r2SCAN predicts that N incorporated on the O sublattice in B3 ZnO (with 3.7% nitrogen) has a lattice parameter a of 4.563 angstrom, an average distance from the dopant site to its 4 nearest neighbors of 1.935 angstrom and a volume change per atom of -0.051 %. PBE gives an IrRhO₄(010) slab [Cmmm, No. 65] (6.4-Å-thick slab) (remark: doubtful: it includes the strain energy of another functional's geometry) a surface energy σ of 1.06 J m⁻². PBE gives an Al₄CuRu(11-20) slab [R-3m, No. 166] (4.0-Å-thick slab) a work function of 4.08 eV. LDA gives a ZnHgTe₂(11-20) slab [R3m, No. 160] (11.3-Å-thick slab) an ionization potential of 5.30 eV. Experiment gives bulk Si (Fd-3m) a smallest direct gap of 3.37 eV (298 K). HSE06@PBE predicts that a Si(110) slab (11.5 Å thick hydrogen-passivated film) has a calculated lowest direct bandgap of 1.590 eV. As measured, the (001) surface of Nb (Im-3m) has a work function of 4.02 eV (bcc, single crystal, (001) face). PBEsol gives a Nb(001) slab (14.7-Å-thick slab) a work function of 3.70 eV. Experiment gives FeSe (P4/nmm) a work function of 5.05 eV (on the (001) face, by laser photoemission, on a cleaved crystal). PBEsol predicts that a two-dimensional crystal of FeSe [P4/nmm, No. 129] (number of layers: 1) (remark: doubtful) has a work function of 4.37 eV. revPBE predicts that Cu₃Si [I4/mmm, No. 139] has an average DOS within approximately ±0.2 eV of the Fermi level of 0.238 states/eV per atom and an average band velocity magnitude at E_F of 8.945 10⁵ m/s.